| compound | space group | system | method | remark | result | lab value |
|---|---|---|---|---|---|---|
| ordered Mg0.25Zn0.75O | P3m1, #156 | (11-20) slab, 6.5 Å film | HSE06@PBE | - | computed band-gap energy 3.6 eV | Mg0.25Zn0.75O (alloy, P63mc): band gap = 3.83 eV (film, optical absorption) |
| fcc Al | - | (3 1 1) slab, 10.9 Å film | DFT-PBEsol | - | ⟨dNN⟩ 2.812 angstrom; height difference between the highest and lowest nuclei in the film 9.698 angstrom; shortest interatomic contact 2.791 angstrom | - |
| Ba2CuHgS4 | P4/mmm | Bi substituting for Hg, 1 in 4 | PET-OMAD-S (machine-learned potential) | - | substitution energy 0.8 eV | - |
| CsI3 | Pnma, #62 | (0 1 0) slab, 13.6 Å film | DFT (LDA) | - | valence band maximum below the vacuum level 5.9 eV | - |
| pyrite-type NiS2 | Pa-3 | (001) surface, 5.5 Å film | DFT (r2SCAN) | doubtful: it includes the strain energy of another functional's geometry | surface energy 0.2 J/m² | - |
| SnGe2 | P3m1 | - | DFT (LDA) | - | average DOS within approximately ±0.4 eV of the Fermi level 0.090 states/eV per atom | - |
| WReCo2P2 | Pmn2_1, #31 | - | DFT-PBEsol | - | average DOS within approximately ±0.4 eV of the Fermi level 0.695 states/eV per atom | - |
| Hg2PI | R3m | sheet, 2 layers | PBE+D3(BJ) | doubtful | average DOS within approximately ±0.2 eV of the Fermi level 0.052 states/eV per atom | - |
| CrB-type YGe | Cmcm, #63 | (0 1 0) slab, 21.5 Å film | SCAN | doubtful: it includes the strain energy of another functional's geometry | surface energy 1.1 J/m² | - |
| Sr2CuO3 | Immm, #71 | (0 1 0) slab, 8.0 Å film | DFT-PBE | - | E_vac − E_CBM 3.0 eV | - |
| Cs2SnCl2I4 | I4/mmm, #139 | - | DFT-PBE | - | conduction-band effective mass 0.33 m_e | - |
| orthorhombic ZnGeN2 | Pna21 | (100) surface, 5.4 Å film | DFT-PBE | - | E_vac − E_CBM 4.1 eV | - |
| TaNbAsP | Imm2, #44 | (0 1 0) slab, 3.4 Å film | DFT-PBE | doubtful: the gap is so narrow that the bands may be crossed or inverted | computed direct band gap 0.104 eV | - |
| Ga6P3Sb2As | C2, #5 | - | revPBE | doubtful: it includes the strain energy of another functional's geometry | ΔHf -0.3 eV per atom | - |
| ordered Ge2.5Si0.5N4 | F-43m, #216 | neutral vacancy on the germanium sublattice (4-fold site), 28-atom cell | PBE0 | - | computed widest DOS gap near the Fermi level EF 1.964 eV; computed E_LUMO − E_HOMO 1.629 eV | - |
| SrSi2 | - | (11-20)-cut slab, about 10 Å thick | DFT-PBE | - | work function 3.5 eV | - |
| ThPt2 | Fd-3m, #227 | neutral thorium on the platinum site, 24-atom cell, Pt-rich | DFT (r2SCAN) | - | defect formation enthalpy ΔHf 5.8 eV | - |
| ordered Zr0.5Ti0.5N | P-6m2, #187 | (11-20) slab, 6.1 Å film | DFT-PBEsol | - | average DOS within approximately ±0.2 eV of the Fermi level 0.583 states/eV per atom | - |
| rock-salt HfN | - | neutral native nitrogen interstitial, 32-atom cell, Hf-rich | PET-MAD-S 1.6 (machine-learned potential) | - | defect formation enthalpy ΔHf 6.9 eV | - |
| ordered GaSe0.5S0.5 | R3m, #160 | isolated sheet, 4 layers | PBE+rVV10L | doubtful | valence band maximum below the vacuum level 5.8 eV | - |
| InGaSe2 | P63mc | - | DFT (LDA) | doubtful: the gap is so narrow that the bands may be inverted | hole effective mass mh* harmonically averaged over directions 0.088 m_e | - |
| γ-GaSe | R3m | neutral Se vacancy (site 2 of 2), 52-atom cell | PBE+D4 | - | computed widest DOS gap near the Fermi level EF 0.642 eV; computed E_LUMO − E_HOMO 0.642 eV | undoped GaSe (R3m): band gap = 2.0 eV |
| C49 TiSi2 | - | (1 0 0) slab, 3.5 Å film | DFT-PBEsol | - | ⟨dNN⟩ 2.432 angstrom; height difference between the highest and lowest nuclei in the film 2.372 angstrom; shortest interatomic contact 2.370 angstrom | - |
| α-TiO | C2/m | (100) surface, 5.3 Å film | rev-vdW-DF2 | - | work function 3.0 eV | TiO (phase not stated): work function = 4.7 eV (photoemission spectroscopy) |